Calculated properties

Calculations on Ga3CuIn2O6 in C2/m, #12 (+1.5% biaxial strain parallel to (001)) with r2SCAN yield a lattice constant a of 5.228 Å, a lattice constant b of 9.028 Å, a lattice constant c of 6.550 Å, a density of 6.662 g/cm³, a mean distance to the nearest neighbour of 2.015 Å and a shortest distance from O to its first shell of neighbours of 1.956 Å. Calculations on ZnHgS2 in Pmn21, #31 with r2SCAN yield a lattice constant a of 3.959 Å, a lattice constant b of 8.033 Å, a lattice constant c of 5.658 Å, a density of 6.093 g/cm³ and a mean distance to the nearest neighbour of 2.384 Å. Calculations on ZrHfS3Te in P3m1, #156 (+0.75% biaxial strain parallel to (0001)) with r2SCAN+D3(BJ) yield a lattice constant a of 3.754 Å, a lattice constant c of 12.18 Å, a density of 5.511 g/cm³, a mean distance to the nearest neighbour of 2.614 Å, a shortest distance from S to its first shell of neighbours of 2.528 Å and a longest distance from S to its first shell of neighbours of 2.585 Å. As measured, TiZnO3 (R-3) has a = 5.078, c = 13.924 Å (single crystal, single-crystal X-ray diffraction) and a density of 5.16 g/cm³. With HSE06, we obtain for ilmenite-type TiZnO3 a lattice constant a of 5.067 Å, a lattice constant c of 13.91 Å, a density of 5.192 g/cm³, a mean distance to the nearest neighbour of 1.897 Å and a mean distance from Zn to its 6 nearest neighbours of 2.137 Å. With r2SCAN, we obtain for Ag2CaAs2 in I4/mmm, #139 a lattice constant a of 4.217 Å, a lattice constant c of 11.89 Å, a density of 6.369 g/cm³ and a mean distance to the nearest neighbour of 2.749 Å. Calculations on Al3Cu2PdZr2Sc in Amm2, #38 with r2SCAN yield a lattice constant a of 4.060 Å, a lattice constant b of 11.35 Å, a lattice constant c of 6.609 Å, a density of 5.909 g/cm³ and a mean distance to the nearest neighbour of 2.608 Å. With r2SCAN, we obtain for Ga3P2As in P3m1, #156 (-1.5% biaxial strain parallel to (0001)) a lattice constant a of 3.845 Å, a lattice constant c of 9.627 Å, a density of 4.661 g/cm³, a mean distance to the nearest neighbour of 2.361 Å, a shortest distance from As to its first shell of neighbours of 2.393 Å and a longest distance from As to its first shell of neighbours of 2.445 Å. With r2SCAN+D3(BJ), we obtain for InGaSSe in R3m (-3% biaxial strain in the (0001) plane) a lattice constant a of 3.674 Å, a lattice constant c of 24.79 Å, a density of 5.080 g/cm³, a mean distance to the nearest neighbour of 2.466 Å, a shortest distance from Se to its first shell of neighbours of 2.574 Å and a longest distance from Se to its first shell of neighbours of 2.574 Å. With r2SCAN+D3(BJ), we obtain for PtZr3Se8 in P-3m1, #164 a lattice constant a of 3.762 Å, a lattice constant c of 23.92 Å, a density of 6.236 g/cm³, a mean distance to the nearest neighbour of 2.643 Å, a shortest distance from Pt to its first shell of neighbours of 2.520 Å and a longest distance from Pt to its first shell of neighbours of 2.520 Å. With HSE06, we obtain for Zn7Se4S2Te in Cm, #8 a lattice constant a of 28.73 Å, a lattice constant b of 4.023 Å, a lattice constant c of 5.672 Å, a density of 4.988 g/cm³, a mean distance to the nearest neighbour of 2.417 Å and a β of the conventional cell of 101.4 °. Calculations on YLaLi2Te4 in P2/m, #10 with r2SCAN yield a lattice constant a of 7.549 Å, a lattice constant b of 4.456 Å, a lattice constant c of 7.726 Å, a density of 5.110 g/cm³, a mean distance to the nearest neighbour of 3.085 Å and a β of the conventional cell of 109.9 °. Calculations on Ga2Mg3O6 in R3m, #160 with r2SCAN yield a lattice constant a of 3.216 Å, a lattice constant c of 40.67 Å, a density of 4.218 g/cm³, a mean distance to the nearest neighbour of 1.950 Å, a shortest distance from Mg to its first shell of neighbours of 1.945 Å and a longest distance from Mg to its first shell of neighbours of 1.973 Å.